| crystal | symmetry | system | method | remark | average volume per atom [Å3/atom] | measured |
|---|---|---|---|---|---|---|
| BaAg₂Ge₃ | P6/mmm | - | DFT (r2SCAN) | - | 22 | - |
| NbCr4Al3 | P4/mmm | - | MACE-MPA-0 (machine-learned potential) | - | 15 | - |
| TiTa₂WS₈ | P2/m | - | r²SCAN+D3(BJ) | - | 19 | - |
| ordered WSe₁.₂₅S₀.₇₅ | Cm | uniaxial [010] strain of -1.5% | rev-vdW-DF2 | - | 19 | - |
| ZnTiGa2 | P4/mmm | - | PET-MAD-S 1.6 (machine-learned potential) | - | 15 | - |
| BiTe | P6₃/mmc | - | PET-OMAD-S (machine-learned potential) | - | 32 | BiTe (P-3m1): volume = 33.94 Å³/atom (diffraction) |
| K3Ba6SbAs2O3 | C2/m | - | MACE-MPA-0 (machine-learned potential) | - | 30 | - |
| SrMg₂As₂O₈ | R-3 | - | DFT (r2SCAN) | - | 12 | - |
| Sc₄RhCo₂Zn | R-3m | - | DFT-PBEsol | - | 16 | - |
| CuO | Cmce | - | DFT (r2SCAN) | - | 10 | CuO (C2/c): volume = 10.13 Å³/atom (diffraction) |
| delafossite ScCuO₂ | R-3m | ε_biax = +3% in the (0001) plane | r²SCAN-L | - | 13 | unstrained ScCuO2 (R-3m): volume = 12.75 Å³/atom (diffraction) |
| Ir3Co4Rh | P4mm | - | DFT (r2SCAN) | - | 13 | - |
| Sr2Ca2SiGe | Imma | +3% biaxial strain in the (001) plane | CHGNet 0.3.0+D3(BJ) (machine-learned potential) | - | 31 | - |
| Hf2PtS4Te2 | P3m1 | - | r²SCAN+D3(BJ) | - | 24 | - |
| ordered In₀.₄Al₀.₆As₀.₆Sb₀.₄ | Imm2 | - | PET-OMat-S (machine-learned potential) | - | 28 | - |
| C₅H₅NO₃S | P2₁/c | at 6 GPa | PET-OMat-S+D3(BJ) (machine-learned potential) | - | 8 | C5H5NO3S (P21/c) at ambient pressure: volume = 10.26 Å³/atom (298 K, diffraction) |
| NbCo2Pt | Fm-3m | - | DFT (LDA) | doubtful | 13 | - |
| CsY₂H₇ | Cmmm | - | DFT-PBEsol | - | 16 | - |
| Sn₃Pb | I-42d | - | DFT-PBEsol | - | 28 | - |
| V₃HgN₂ | P6₃/mmc | - | DFT (r2SCAN) | - | 11 | - |
| C₅H₁₂Cl₂N₄OZn | P-1 | at 3 GPa | DFT (LDA) | - | 8 | C5H12Cl2N4OZn (P-1) at ambient pressure: volume = 11.14 Å³/atom (100 K, diffraction) |
| Hg3ZnS2Se2 | Cmm2 | - | mBEEF | - | 26 | - |
| Ag₇Cu₃ | C2/m | at 12 GPa | DFT (r2SCAN) | - | 14 | - |
| Gd₄SnPTe₂ | Cmmm | ordered, space group P2/m, 62% unlike pairs | PET-OMat-S (machine-learned potential) | - | 29 | - |
| ordered V₃Te₀.₅Se₀.₅ | R-3 | - | DFT (r2SCAN) | - | 14 | - |
| LaCuInGa₂ | Imm2 | - | PET-OMat-S (machine-learned potential) | - | 21 | - |
| WSe₂ | P-6m2 | ε_biax = -1.5% in the (0001) plane | HSE06+D3 | - | 20 | unstrained WSe2 (P63/mmc): volume = 20.15 Å³/atom (diffraction) |
| Fe2P2O7 | C2/m | +0.5% uniaxial strain along [010] | hybrid DFT (HSE06) | - | 11 | unstrained Fe2P2O7 (P21/c): volume = 10.37 Å³/atom (296 K, diffraction) |
| Mo₂CoNi₂Si₄ | P3m1 | - | DFT (r2SCAN) | - | 14 | - |
| Al₂Ga₂SnO₈ | C2/m | - | DFT (r2SCAN) | - | 11 | - |
| Na₃Cu₃As₂Se₂S₆ | P1 | - | MACE-MPA-0 (machine-learned potential) | - | 23 | - |
| Ti2Ir | I4/mcm | - | DFT (r2SCAN) | - | 17 | - |